[r2SCAN] Zn(OH)F (Cc): volume = 13 Å³/atom; vs lab value: Zn(OH)F (Pnma): volume 9.38 Å³/atom (diffraction)
[optB86b-vdW] GaSnBr3 (R-3): volume = 35 Å³/atom
[HSE06+D3] Bi2TeSe2 (R3m): volume = 29 Å³/atom; vs lab value: Bi2TeSe2 (R-3m): volume 29.43 Å³/atom (diffraction)
[r2SCAN] CuCs2As (Cmcm): volume = 35 Å³/atom
[r²SCAN+rVV10] B2 InPd: volume = 17 Å³/atom
[r²SCAN+rVV10] Zn3Y (Pnma): volume = 18 Å³/atom; vs lab value: volume 18.62 Å³/atom (diffraction)
[r²SCAN+D4] Bi2LuLi3S6 (P-3m1): volume = 20 Å³/atom
[r2SCAN] In7GeIrO7 (R3m): volume = 16 Å³/atom
[r2SCAN] InCa2 (Pnma): volume = 32 Å³/atom; vs lab value: volume 32.53 Å³/atom (diffraction)
[HSE06] elpasolite BiNaCs2F6: volume = 20 Å³/atom; vs lab value: volume 19.40 Å³/atom (diffraction)
[r2SCAN] InHgRh3S2 (R-3m): volume = 18 Å³/atom
[r2SCAN] MoZnN2 (P63mc): volume = 10 Å³/atom
[r2SCAN] Li5ScCl8 (Cmmm): volume = 20 Å³/atom
[r2SCAN] Cr2Li7O6F3 (C2/m): volume = 8 Å³/atom
[HSE06] InLuPbS4 (Pnma): volume = 23 Å³/atom
[r2SCAN] BiAlB2O6 (R-3): volume = 10 Å³/atom
[r2SCAN] GeB5O7F3 (Cmc21): volume = 10 Å³/atom
[r2SCAN] CsNaN6 (R-3m): volume = 20 Å³/atom
[r²SCAN+rVV10] RbW2SbO8 (P2/c): volume = 16 Å³/atom
[PBEsol] SnPO3F (Cc): volume = 18 Å³/atom; vs lab value: SnPO3F (P21/c): volume 14.88 Å³/atom (diffraction)
[r2SCAN] Cs2CdO2 (I4/mmm): volume = 28 Å³/atom
[r²SCAN+rVV10] ScCoO3 (R3c): volume = 10 Å³/atom
[r²SCAN+U] CsNi2CoO6 (P-31m): volume = 14 Å³/atom
[vdW-DF3-opt2] NbSb2 (C2/m): volume = 23 Å³/atom; vs lab value: volume 22.25 Å³/atom (130 K, diffraction)